Calculated properties

At the r2SCAN level, the (210) face of CaBa4Sb3O12 (space group Im-3m, cubic) shows a workfunction of 2.94 eV.
At the r2SCAN level, WTaB2 (space group Pmc21, orthorhombic) shows a shear modulus μ of 201 GPa and an E-modulus of 501 GPa.
At the PBEsol level, Ni2YCaH6 (space group Fm-3m, cubic) shows a magnetic moment of 0.00 μ_B/atom.
According to HSE06, NbPaO5 (space group Pnma, orthorhombic) has a calculated band gap E_g of 3.94 eV.
According to r2SCAN, LuB12 (space group Fm-3m, cubic) has a volumetric mass density of 4.91 g/cc, an energy relative to competing phases of -28 meV atom⁻¹, an atomisation energy per atom of 6.31 eV per atom and a DOS(E_F) of 0.07 per eV per atom. As measured, it has a density of 4.868 g/cm³ (UB12 type).
At the QSGW with the vertex level, orthorhombic InS shows a bandgap E_g (QSGW + vertex) of 2.08 eV and a smallest direct gap in vertex-corrected quasiparticle self-consistent GW of 2.64 eV. When it is measured, the band gap is 2.07 eV (β, orthorhombic, indirect) and the smallest direct gap is 2.44 eV (single crystal, 300 K, optical measurements).
At the r2SCAN+U level, Ba2MgMoO6 (space group Fm-3m) shows a volumetric mass density of 6.14 g/cc and an energy relative to competing phases of -39 meV atom⁻¹.
According to HSE06, NbF4 (space group I4/mmm) has a calculated direct band gap of 2.70 eV and a calculated band gap including spin-orbit coupling of 2.51 eV.
According to r2SCAN, the (-111) surface of CuSeF (space group P-1) has a workfunction of 5.56 eV.
At the PBEsol level, Re2TaB (space group Cmcm, orthorhombic) shows a shear modulus μ of 186 GPa and an E-modulus of 472 GPa.
According to PBEsol, ZnCuLi4Si2 (space group P-4m2, tetragonal) (wavelength: 633, thickness: 10) has a red–green coordinate a* of -9, a CIELAB b* of -14, a CIELAB chroma C*_ab of 17, a solar absorptance of a flat surface of 44 %, a luminous transmittance in daylight (10 nm film) of 46 % and a width of the energy window where the principal components of Re ε differ in sign of 0.00 eV.
At the r2SCAN+DMFT at 600 K, paramagnetic, with an assumed rate for phonons level, 6H-BaRuO3 (space group P63/mmc) shows an electrical resistivity at 600 K from dynamical mean-field theory of 284 μΩ·cm.
According to HSE06, MgS (space group P63/mmc) has a HSE06 lattice thermal conductivity in the a direction at 300 K from the phonon BTE of 13.05 W/mK, a lattice contribution to the thermal conductivity along b at 300 K (Boltzmann transport, HSE06 hybrid functional) of 13.05 W/mK, a c-axis κ_l at T = 300 K obtained by solving the BTE at the HSE06 level of 24.20 W/mK, a phonon MFP at 50% of cumulative κ_L at 300 K from the HSE06 Boltzmann transport equation of 48.1 nm, an average isotopically pure lattice thermal conductivity at 300 K (BTE, HSE06) of 17.10 W/mK and a Γ_4ph/Γ_total of heat-carrying modes (300 K, BTE, HSE06) of 12.8 %.
According to r2SCAN, TaYB4 (space group Pbam, orthorhombic) has a magnetic moment of 0.00 μ_B/atom.
According to Boltzmann equation in r2SCAN, with Co's mass set to 27, delafossite CoCuO2 (temperature: 300, mass of: Co, mass: 27.0) has a relative coherence contribution to the lattice thermal conductivity at 300 K (BTE, r2SCAN, one element's mass changed) of 0.11 %, a Γ_4ph/Γ_total of heat-carrying phonons at 300 K (r2SCAN, BTE, mass of one element changed) of 12.2 %, a phonon mean free path at 50% cumulative lattice thermal conductivity at 300 K (BTE, r2SCAN, one element's mass changed) of 112.2 nm, a BTE-calculated LTC along the a axis at 300 K using r2SCAN with one element assigned a different mass of 112.73 W/mK, a phonon thermal conductivity along the b axis at T = 300 K from r²SCAN Boltzmann transport calculations with the mass of one atomic species modified of 112.73 W/mK and a c-axis lattice thermal conductivity at 300 K from the Boltzmann transport equation in r2SCAN with the atomic mass of one element altered of 92.02 W/mK.
At the HSE06 level, VMg3S4 (space group P63/mmc, hexagonal) shows a calculated direct band gap of 3.46 eV.